Simulation summary

B3P2As (space group Imm2, orthorhombic) by DFT-PBEsol → lowest optical phonon at the zone centre (negative if imaginary) 217.5 cm⁻¹
HfTa2WC4 (space group R3m, rhombohedral) by DFT (r2SCAN) → formation energy -0.63 eV/atom
Cs2AgPBr6 (space group P4/mmm, tetragonal) by SevenNet-l3i5 (machine-learned potential) → shear modulus (Hill average) 11.97 GPa, Young's modulus (Hill average) 30.51 GPa, elastic constant C11 58.13 GPa, elastic constant C12 16.74 GPa, elastic constant C13 9.89 GPa, elastic constant C33 28.10 GPa
ZnSiO3 (space group Cm), -1% uniaxial strain along [001] by PBE+D3 → mean electron effective mass 0.32 m_e
BaPbHf2O6 (space group P4/mmm), -4.5% biaxial strain in the (001) plane by DFT-PBEsol → lowest optical phonon at the zone centre (negative if imaginary) -165.3 cm⁻¹
Pt3NiAl4 (space group R3, rhombohedral), -0.5% biaxial strain in the (0001) plane by PET-OMAD-S (machine-learned potential) → lowest optical phonon at the zone centre (negative if imaginary) 96.78 cm⁻¹
WC-type NbN, -2.4% biaxial strain in the (0001) plane by PW91 → calculated band gap 0.00 eV; vs lab value: unstrained NbN (δ, cubic, Fm-3m): band gap = 0 eV (a metal, no gap)
Co8SiGe3 (space group P-6m2, hexagonal) by PET-OMAD-S (machine-learned potential) → volume 10.9 Å³/atom
Al3PAsSb (space group P3m1) by DFT-PBEsol → calculated band gap 0.43 eV
Ru2B3 (space group P63/mmc), +1% biaxial strain in the (10-10) plane by PET-MAD-S 1.6 (machine-learned potential) → volume 9.5 Å³/atom; vs lab value: unstrained Ru2B3 (P63/mmc): volume = 9.36 Å³/atom (diffraction)
Al2PAs (space group R3m) by DFT (LDA) → volume 21.1 Å³/atom
Sn3SSe2 (space group P-3m1) by DFT (LDA) (remark: without LO-TO splitting) → highest zone-center phonon frequency 202 cm-1
NbRe3 (space group Cmmm) by DFT (LDA) → density of states within about 0.2 eV of the Fermi level 1.000 states/eV per atom, mean Fermi velocity 5.099 10⁵ m/s
Ge4SSeTe2 (space group Pm, monoclinic) by DFT (LDA) → calculated band gap 0.29 eV
InGaN2 (space group Pmc21) by GFN1-xTB (tight binding) → volume 14.9 Å³/atom
KLiMn3O6 (space group C2), at 4 GPa by PBE+U → largest spin moment on one atom 3.789 μB